Calculated properties

[optB88-vdW] Ca2Sn3O8 in C2/m: mean atomic volume = 14 Å³/atom
[SCAN] Nb2CoAl8 in P4/mmm, tetragonal: mean atomic volume = 15 Å³/atom
[PBEsol] In2Al2PSbAs2 in Pm: mean atomic volume = 26 Å³/atom
[PBEsol] MgPt5 in Cmmm, orthorhombic: mean atomic volume = 15 Å³/atom
[HSE06] Ba2SrO3 in Cmcm, orthorhombic, at 4.5 GPa: mean atomic volume = 18 Å³/atom
[BEEF-vdW] Y3Ru2In in P4/mmm, tetragonal: mean atomic volume = 22 Å³/atom
[r2SCAN] HgPbSe in P3m1, trigonal: mean atomic volume = 31 Å³/atom
[rMS-RPBEl] ZnSiN2 in R-3m, +0.5% uniaxial strain along [11-20]: mean atomic volume = 9 Å³/atom
[r2SCAN] Cs2NaGaI4 in P2/m, monoclinic: mean atomic volume = 46 Å³/atom
[vdW-DF-C09] In2PbCl6 in R3, rhombohedral: mean atomic volume = 26 Å³/atom
[LDA] LaSc2O4I in P4/mmm, tetragonal (remark: doubtful: the cell isn't fully relaxed): mean atomic volume = 16 Å³/atom
[PET-OMat-S (machine-learned potential)] CaSnTe2 in P4/mmm, tetragonal, -3% biaxial strain in the (001) plane: mean atomic volume = 31 Å³/atom
[LDA] CrFeCoPb in F-43m, cubic: mean atomic volume = 13 Å³/atom
[HSE06] rhombohedral lead zirconate in R3m, rhombohedral: mean atomic volume = 15 Å³/atom; vs experiment: PbZrO3 (Pbam): volume 14.25 Å³/atom (300 K, diffraction)
[PBEsol] ScZr3N in Pm-3m: mean atomic volume = 18 Å³/atom
[MACE-MPA-0 (machine-learned potential)] LaCo2BGe in I4mm, tetragonal: mean atomic volume = 16 Å³/atom